[DFT (PBE)] SnSiO4 (space group I41md) (remark: doubtful: the cell and its end members may not have kept one structure): ΔH_mix relative to SnO2 (P42/mnm) and SiO2 (P42/mnm) = 133.2 meV atom⁻¹
[PBE+D3(BJ)] HgF2 (space group Fm-3m), -2.4% uniaxial strain along [111]: calculated energy band gap = 1.24 eV
[DFT (PBEsol)] AuCu3-type YIn3 (space group Pm-3m), keeping the YSn3 lattice: orientationally averaged unscreened plasma frequency = 6.295 eV, orientation-averaged ρλ product = 11.04 10⁻¹⁶ Ω m², Poisson's ratio νH in the Hill approximation = 0.287, isotropic aggregate VP = 3.362 km s⁻¹, transverse elastic wave velocity in the polycrystal = 1.837 km s⁻¹, θD from the mean sound velocity = 208.4 K
[DFT (PBEsol)] ordered Sc0.5Al0.5N (space group P4/mmm), under uniaxial strain of +2.4% in the [110] direction: average lateral strain = -0.537 %
[DFT (LDA)] D022 vanadium trialuminide: ⟨vF⟩ = 2.198 10⁵ m/s
[Stillinger-Weber (force field)] ordered ZnS0.5Te0.5 (space group R3m), (0001) in-plane biaxial strain of +2.25%, no out-of-plane cell relaxation: E_strain = 17.54 meV atom⁻¹, avg. in-plane stress (+ = tension) = 4.706 GPa
[DFT (PBEsol)] W2Al3 (space group I4/mmm): c33 = 291.4 GPa, c44 = 110.8 GPa, orientationally averaged unscreened plasma frequency = 4.525 eV, Drude plasma frequency for light polarized in the basal plane = 4.762 eV, ħω_p,c = 4.008 eV, orientation-averaged ρλ product = 12.22 10⁻¹⁶ Ω m²
[PBE+D3(BJ)] Na2O (space group Fm-3m), at 10 GPa: electron effective mass m* = 0.36 m0
[PET-OMat-S (machine-learned potential)] NaCl-type strontium telluride, -0.8% (001) biaxial strain: atomic volume = 37.5 A^3/atom
[DFT (PBE)] ZnGeN2 (zinc germanium nitride) (space group R-3m), -2.4% (0001) biaxial strain: atomic volume = 9.6 A^3/atom; vs expt.: unstrained ZnGeN2 (Pna21): volume 11.40 Å³/atom (diffraction)
[PET-OMat-S (machine-learned potential)] AlGa3P4 (space group P-43m): isotropic average of the lattice thermal conductivity tensor at 300 K = 49.82 W/mK, mean κ_lat of the monoisotopic crystal at T = 300 K = 51.31 W/mK
[DFT (PBEsol)] TiTaSi2 (space group P4/mmm), keeping the TiTaAl2 lattice (remark: doubtful): ⟨vF⟩ = 4.122 10⁵ m/s